DFT results

rhombohedral Cd<sub>3</sub>GeI<sub>8</sub> in R-3m, No. 166; vdW-DF-cx; cell volume per atom: 35 Å^3/atom
orthorhombic InGa<sub>2</sub>N<sub>3</sub> in Imm2, No. 44, +1% biaxial strain parallel to (100); GAM; cell volume per atom: 14 Å^3/atom
trigonal TaCo<sub>2</sub>Sb<sub>2</sub> in P-3m1, No. 164; MS0; cell volume per atom: 20 Å^3/atom
hexagonal ScZrN in P-6m2, No. 187, +0.75% biaxial strain parallel to (11-20); r²SCAN; cell volume per atom: 16 Å^3/atom
monoclinic Lu<sub>2</sub>ZrO<sub>5</sub> in C2/c, No. 15; r²SCAN; cell volume per atom: 14 Å^3/atom
orthorhombic ordered Mg<sub>0.5</sub>Zn<sub>0.5</sub>S<sub>0.75</sub>Te<sub>0.25</sub> in Amm2, No. 38, -2.4% uniaxial deformation along [010]; PBEsol; cell volume per atom: 23 Å^3/atom
beta-BeO, +1.2% biaxial strain parallel to (001); PET-OMat-S+D3(BJ) (machine-learned potential); cell volume per atom: 7 Å^3/atom [experiment: unstrained BeO (P42/mnm): volume 6.97 Å³/atom (diffraction)]
tetragonal HfFeNiSi<sub>2</sub> in I-4m2, No. 119, -0.8% uniaxial deformation along [001]; PET-OMat-S (machine-learned potential); cell volume per atom: 13 Å^3/atom
cubic MnGa in Pm-3m, No. 221; MS-PBEl; cell volume per atom: 14 Å^3/atom
hexagonal Cu<sub>3</sub>Si in P6<sub>3</sub>/mmc, No. 194; r2SCAN-L; cell volume per atom: 12 Å^3/atom
orthorhombic VNi<sub>5</sub> in Cmmm, No. 65; HSE06; cell volume per atom: 11 Å^3/atom
alpha-GeTe in R3m, No. 160, -1.6% biaxial strain parallel to (10-10); PBEsol; cell volume per atom: 26 Å^3/atom [experiment: unstrained GeTe (Fm-3m): volume 27.27 Å³/atom (diffraction)]
cubic ordered Ba<sub>0.5</sub>Sr<sub>0.5</sub>NbO<sub>3</sub> in Fm-3m, No. 225, at a pressure of 10 GPa; HSE06; cell volume per atom: 13 Å^3/atom
TiW5 in P-3m1; LAK; cell volume per atom: 16 Å^3/atom
orthorhombic ordered Sn<sub>0.25</sub>Si<sub>0.75</sub> in Imm2, No. 44; r²SCAN; cell volume per atom: 23 Å^3/atom
monoclinic ordered GaSi<sub>0.5</sub>Ge<sub>0.5</sub>Te in Cm, No. 8; SCAN+rVV10; cell volume per atom: 27 Å^3/atom
cubic MnAl in Pm-3m, No. 221, +0.8% biaxial strain parallel to (110); MACE-MPA-0 (machine-learned potential); cell volume per atom: 13 Å^3/atom
tetragonal VGe<sub>2</sub> in I4/mmm, No. 139; PBEsol; cell volume per atom: 14 Å^3/atom
trigonal Os<sub>3</sub>As<sub>2</sub> in P-3m1, No. 164; r2SCAN+SOC; cell volume per atom: 16 Å^3/atom
L12 TiPd<sub>3</sub>, -2% biaxial strain parallel to (001); SevenNet-l3i5 (machine-learned potential); cell volume per atom: 15 Å^3/atom [experiment: unstrained TiPd3 (Pm-3m): volume 13.94 Å³/atom (diffraction)]
half-Heusler LiZnAs in F-43m, at 1.5 GPa; LDA; cell volume per atom: 16 Å^3/atom
InAlSb2 in R3m; PET-OMAD-S (machine-learned potential); cell volume per atom: 32 Å^3/atom
WAs2 in C2/m, +2.4% biaxial strain in the (010) plane; PET-OMat-S (machine-learned potential); cell volume per atom: 18 Å^3/atom
MgGeN2 in I-42d; PBEsol; cell volume per atom: 12 Å^3/atom
rhombohedral NaAsTe<sub>2</sub> in R-3m, No. 166; vdW-DF-cx; cell volume per atom: 29 Å^3/atom
rhombohedral ordered In<sub>1.5</sub>Al<sub>0.5</sub>Se<sub>3</sub> in R3, No. 146; r²SCAN; cell volume per atom: 24 Å^3/atom
monoclinic ordered Mg<sub>2</sub>Ta<sub>0.5</sub>Nb<sub>0.5</sub>N<sub>3</sub> in Cm, No. 8, at a pressure of 5 GPa; r²SCAN; cell volume per atom: 12 Å^3/atom
orthorhombic Ga<sub>4</sub>N<sub>3</sub>As in Pmm2, No. 25; PBEsol; cell volume per atom: 14 Å^3/atom
trigonal Cs<sub>2</sub>TeO<sub>3</sub> in P321, No. 150; MACE-MPA-0 (machine-learned potential); cell volume per atom: 28 Å^3/atom
BiCuSeO in P4/nmm; PET-OMAD-S (machine-learned potential); cell volume per atom: 17 Å^3/atom
hexagonal ZnSn in P-6m2, No. 187; PBEsol+D3(BJ); cell volume per atom: 20 Å^3/atom
orthorhombic Rb<sub>2</sub>HgBi in Cmcm, No. 63; r2SCAN+SOC; cell volume per atom: 42 Å^3/atom